Simulation summary

Calculations on AgCdLaSb₂ (space group #156) (at 1 GPa) with WC yield a theoretical energy gap of 0.25 eV. With BKS (force field), we obtain for coesite (SiO2) (space group C2/c) (+1.2% biaxial strain in the (100) plane) a volume of 11.8 Å^3/atom. As measured, unstrained SiO2 (C2/c) has a volume of 12.71 Å³/atom (diffraction).